Computed values

| compound | symmetry | system | measured | functional | remark | result |
|---|---|---|---|---|---|---|
| PbMgGa2N4 | I-42m | - | - | r²SCAN | - | clamped-ion permittivity ε∞ computed with the r2SCAN functional 7.13 |
| TbAuGa2 | Cmcm | interstitial H | - | r²SCAN | 4f moments left out | binding energy of a single interstitial H atom -0.40 eV; relaxation volume of one H interstitial 8.2 Å³; change in the cell's net magnetic moment due to a single hydrogen interstitial 0.00 μ_B |
| trigonal Pd2CuGa6 | P-3m1 | (0001) face | - | r²SCAN | - | vacuum work function 4.3 eV |
| Zr2TiAl3 | P63/mmc | (10-10) surface | - | r²SCAN | - | meta-GGA (r2SCAN) adsorption energy for *F -2.651 eV |
| Sr3CuZn3 | C2/m | - | - | r²SCAN | - | average energy of a set of vacancies 0.79 eV |
| C14 Mo2Co3Si | - | - | - | r²SCAN | - | volume 12 Å^3/atom |
| chalcopyrite cadmium germanium phosphide | - | - | formation enthalpy -97.2 kJ/mol | r2SCAN+rVV10 | - | formation enthalpy -0.2 eV/atom |
| orthorhombic TiNb2B4 | Immm | - | - | r²SCAN | - | magnetic moment 0.0 μB/atom |
| cubic Mg3Zr3N | Fd-3m | (111) face | - | r2SCAN+rVV10 | - | surface energy 1.4 J/m2 |
| trigonal SrZn2As2 | P-3m1 | - | - | r²SCAN | - | volume 22 Å^3/atom |
| rhombohedral Ta2W3Mo2 | R-3m | - | - | r²SCAN | - | formation enthalpy -0.1 eV/atom |
| tetragonal Cu4Hg8PdGa3S16 | I-4 | - | - | HSE06 | - | calculated band-gap energy 0.7 eV |
| tetragonal FeCu2Al4 | I4/mmm | - | - | r²SCAN | - | mass density 4.93 g/cm³; E_hull (compound itself excluded from the hull) 52 meV atom⁻¹; cohesive energy per atom 4.04 eV/atom; DOS at the Fermi level 0.30 per eV per atom |
| monoclinic Zn8PdSc15O32 | C2/m | - | - | HSE06 | - | mass density 4.54 g/cm³; E_hull (compound itself excluded from the hull) 41 meV atom⁻¹ |
| orthorhombic Ca23PdHf4O32 | Cmmm | pH: 7 | - | a Pourbaix diagram (r2SCAN, with tabulated energies of ions and oxides) | - | Pourbaix decomposition energy at pH 7 and 1.23 V 0.56 eV/atom; dissolved plus gaseous atom fraction on an O- and H-free basis (pH = 7, E = 1.23 V) 82 %; Pilling–Bedworth ratio for the O-containing solids formed at pH 7 and 1.23 V 0.2 |
| rock-salt calcium sulfide | Fm-3m | - | smallest direct gap 5.34 eV (NaCl structure, 2 K, at X), density 2.59 g/cm³ (oldhamite, calculated from X-ray cell) | HSE06 | - | calculated minimum direct band gap 4.32 eV; mass density 2.59 g/cm³; E_hull (compound itself excluded from the hull) -379 meV atom⁻¹ |
| rhombohedral PbSn(BO3)2 | R-3 | - | - | r²SCAN | without LO-TO splitting | ω_max(Γ) 1232 cm-1 |
| YFe6Ga6 | Immm | - | - | r²SCAN | - | B0 124 GPa |
| cubic Ta2MnOs | Fm-3m | (110) face | - | the study of adsorption in HSE06+D4 (starting from r2SCAN's structures) | - | HSE06-D4 Ead of H -1.15 eV |
| cubic Hg3BeTe4 | P-43m | (100) face | - | r2SCAN+rVV10 | - | surface energy 0.3 J/m2 |
| Zr4Pd2O | Fd-3m | - | - | r2SCAN+rVV10 | - | mass density 8.15 g/cm³; E_hull (compound itself excluded from the hull) 2 meV atom⁻¹; cohesive energy per atom 6.36 eV/atom; DOS at the Fermi level 0.89 per eV per atom |
| orthorhombic Zr3WN6 | Ibca | - | - | G0W0@r2SCAN (with r2SCAN's spin-orbit coupling added) | - | minimum vertical band gap from one-shot GW with spin-orbit coupling 1.43 eV; calculated G₀W₀+SOC gap difference Eg(direct) − Eg(fundamental) 0.03 eV |
| tetragonal ScMgIr2 | P4/mmm | - | - | r²SCAN | - | mass density 12.06 g/cm³; E_hull (compound itself excluded from the hull) 6 meV atom⁻¹; cohesive energy per atom 5.77 eV/atom; DOS at the Fermi level 0.31 per eV per atom |
| tetragonal PrPd2Si2 | I4/mmm | (116) face | - | r²SCAN | - | vacuum work function 3.8 eV |
| tetragonal Ag2HgSiSe4 | I-42m | - | - | r²SCAN | - | formation enthalpy -0.3 eV/atom |
| Magnéli phase V6O11 | - | (010) face | - | r2SCAN+rVV10 | - | surface energy 1.3 J/m2 |
| tetragonal ordered Hf0.5Ti0.5Al3 | P4/mmm | - | - | r²SCAN | - | B0 115 GPa |
| FeNiPt2 | P4/mmm | (212) surface | - | r²SCAN | - | vacuum work function 4.8 eV |
| rhombohedral Li7NbO6 | R3 | (1-216) face | - | r2SCAN+rVV10 | - | semilocal ionisation potential IP = E_vac − EV 5.42 eV; E_vac − E_CBM (semilocal DFT) 1.16 eV |
| Ac5Te7 | C2/m | - | - | r2SCAN+rVV10 | - | magnetic moment 0.0 μB/atom |
| tetragonal Ag2InGaTe4 | I-4 | neutral Ag monovacancy | - | r2SCAN+rVV10 | - | M_tot(with vacancy) − M_tot(pristine) 0.00 μ_B |
| spinel manganese ferrite | - | (100) face | - | r2SCAN+U | - | ionization energy 5.2 eV |